Simulation summary

Cu3SiS4 (space group I-42m) by Meep, on r2SCAN => ER of the wire-grid polarizer (WGP) at 365 nm 4.9 dB, WGP transmission T (λ = 365 nm) 88 %
CrO2 (space group Pnma, No. 62) by Boltzmann equation in the hybrid HSE06 => relative coherence contribution to the lattice thermal conductivity at 300 K (BTE, HSE06) 1.44 %, mode-averaged relative phonon linewidth ⟨Γ/ω⟩ (HSE06 + BTE, 300 K) 1.16 %
Mn2CoGe(0 1 1) (space group Imm2, No. 44) by r²SCAN => surface energy per unit area 1.71 J m-2
Na2PbP2O7 (space group P-1, No. 2) by HSE06+D3 => calculated band-gap energy 5.64 eV
Hf3Se2 (space group I4/mmm, No. 139) by vdW-DF-cx => calculated band-gap energy 0.00 eV
SmBi3S6(1 0 -1) (space group P21/m, No. 11) by r2SCAN+rVV10 (remark: 4f levels left out) => ionization potential 4.63 eV
MgZnTe2 (space group P-4m2) by derived from AMSET without the carriers' screening of phonons (r2SCAN's bands fitted to HSE06's, with spin-orbit coupling), and from the phonons' Boltzmann equation (r2SCAN) => maximum n-type thermoelectric figure of merit at 600 K (κL scaled from 300 K) 0.053
Sc5AsSe5 (space group C2/m) by r2SCAN+rVV10 => ρλ 23.6 10⁻¹⁶ Ω m², best-axis resistivity scaling figure of merit ρ0 × λ 20.6 10⁻¹⁶ Ω m², resistivity × electron MFP, worst axis 29.8 10⁻¹⁶ Ω m², transport spin polarization (negative if minority spins dominate) 0.00 %
MgMoF6 (space group R-3, No. 148) by r²SCAN => volume per atom 13.3 A^3/atom
CuGaGeS4 (space group I-4) by r2SCAN+rVV10 => bulk elastic modulus 56 GPa
Li7NbO6 (space group R3, No. 146) by r2SCANh => calculated band-gap energy 5.19 eV
Zr3Hg (space group Pm-3n, No. 223) by r²SCAN => volume per atom 21.8 A^3/atom; vs measured: volume = 21.48 Å³/atom (diffraction)